Task: estimate the HSE06@PBE result for rhombohedral Li2TaNbO6 (space group No. 148) (at 4 GPa).
Answer: theoretical E_g^dir 4.902 eV

Q: What does GGA-PBEsol give for cubic perovskite SrTiO3 (+0.5% uniaxial strain along [111])?
A: The strain energy per atom is 0.201 meV per atom and the uniaxial stress (tension positive) is 1.384 GPa.

Task: estimate the PET-OMAD-S (machine-learned potential) result for orthorhombic Hf4C3N (space group No. 65).
Answer: ΔE_f -1.31 eV/atom

When unstrained NaF (Fm-3m) is measured, the band gap is 11.5 eV.
Task: estimate the GGA-PBEsol result for rock-salt NaF (space group Fm-3m) (+4.5% shear strain between [001] and [110]).
Answer: theoretical E_g^dir 5.839 eV

Task: estimate the GGA-PBE result for cubic Cs2RbBiF6 (space group No. 225).
Answer: theoretical bandgap 4.72 eV

Task: estimate the GGA-PBE result for monoclinic Sn2GeSi5 (space group No. 8) (+2% uniaxial strain along [100]).
Answer: strain energy per atom 3.073 meV per atom and uniaxial stress (tension positive) 1.960 GPa

Q: What does GLLB-SC give for SnSi7Ge8 (space group P-4m2) (+1.5% shear strain between [001] and [100])?
A: The theoretical bandgap is 0.55 eV.

Q: What does DFT-LDA give for NbPI (space group P-6m2) (on the lattice of CrPI)?
A: The electronic DOS in a window of about ±0.2 eV centered on the Fermi energy is 0.900 states/eV per atom.